First-principles data

Crystal	Space group	Case	Theory	Remark	Result	expt.
RhGaSe3	P21/m	two-dimensional crystal, 1 layer	HSE06+D3	-	electron affinity 4.40 eV	-
orthorhombic perovskite YGaO3	-	(100) surface, 11.1 Å film	r2SCAN+D3(BJ)-ATM	-	ionization potential 6.50 eV	-
Ir2Co5	R-3m	-	PBEsol	-	net magnetic moment 1.22 μB per atom	-
Hf5Zr3C8	P3m1	v_{C}⁰ defect (site 8 of 8), 48-atom cell	HSEsol	-	density of states within about 0.4 eV of the Fermi level 0.194 states/eV per atom	-
RuPtNi2	I-4m2	(100) surface, 7.3 Å film	HSE06	doubtful: it includes the strain energy of another functional's geometry	surface energy 2.60 J/m²	-
HfTiBi	Pnma	-	r²SCAN	-	formation energy -0.20 eV per atom	-
Y3Sc5N8	C2/m	neutral Sc vacancy (site 1 of 3), 32-atom cell	LDA	doubtful: the moment doesn't fit the electron count, so bands are partly filled on this k-mesh	net spin moment of the cell 1.817 μB; largest spin moment on one atom 0.384 μB	-
Hf4GeC2S	P-6m2	C_{i}⁰ defect, 32-atom cell	PBEsol	-	density of states within about 0.4 eV of the Fermi level 0.245 states/eV per atom	-
Ti2V2GeSi	P4mm	Hf_{V} defect, 1 in 8	r2SCAN+SOC	-	substitution energy 0.87 eV	-
V2W	P63/mmc	(10-10) surface, 12.7 Å film	OFR2	-	calculated band gap 0.00 eV	-
MgSc4Zr	P4/mmm	-	WC	doubtful: it includes the strain energy of another functional's geometry	formation energy 0.02 eV per atom	-
MgZn5S5Se	R3m	As_{S} defect (site 4 of 5), 1 in 20	r²SCAN	doubtful: the moment doesn't fit the electron count, so bands are partly filled on this k-mesh	net spin moment of the cell 0.778 μB; largest spin moment on one atom 0.316 μB	-
Ag2RuBr6	R-3	two-dimensional crystal, 1 layer	BEEF-vdW	-	net magnetic moment 0.22 μB per atom	-
PtAl	-	(110)-oriented film, about 9 Å thick, with Ga for the outermost Al	LDA	-	density of states within about 0.2 eV of the Fermi level 0.441 states/eV per atom	-
V2O3	C2/m	(100) surface, 14.9 Å film	HSEsol	-	work function 5.09 eV	V2O3 (R-3c): work function = 4.9 eV (photoemission spectroscopy)
MgZnO2	P-4m2	(100) surface, 8.1 Å film	PBEsol	-	calculated band gap 1.92 eV	Mg0.5Zn0.5O (alloy): band gap = 4.5 eV (film)
CoGeTe	Pbca	neutral Co vacancy, 24-atom cell	r²SCAN	doubtful: the moment doesn't fit the electron count, so bands are partly filled on this k-mesh	net spin moment of the cell 0.778 μB; largest spin moment on one atom 0.167 μB	-
YbTaO4	P2/c	-	HSE06	4f levels left out	calculated band gap 5.68 eV	-
BaCaCuO3	C2/m	-	SevenNet-l3i5 (machine-learned potential)	-	volume 15.1 Å³ per atom	-
Mg3Sc12Zr	P4/mmm	La_{Sc} defect (site 2 of 5), 1 in 24	N12	doubtful: it includes the strain energy of another functional's geometry	substitution energy 0.41 eV	-
hafnium trisulphide	P21/m	Ce_{Hf} defect, 1 in 12	r2SCAN+D3(BJ)-ATM	-	substitution energy -0.40 eV	-
HfGe	Fm-3m	(001) surface, 5.4 Å film	HSE06	-	calculated band gap 0.00 eV	bulk HfGe (Pnma): band gap = 0 eV (metallic, no gap)
Ni2AuGa	-	(100)-oriented film, about 9 Å thick (on the ordered crystal's own axes)	r²SCAN	-	density of states within about 0.2 eV of the Fermi level 0.583 states/eV per atom	-
Ti4In3	P63/m	-	LDA	doubtful: it includes the strain energy of another functional's geometry	formation energy -0.14 eV per atom	-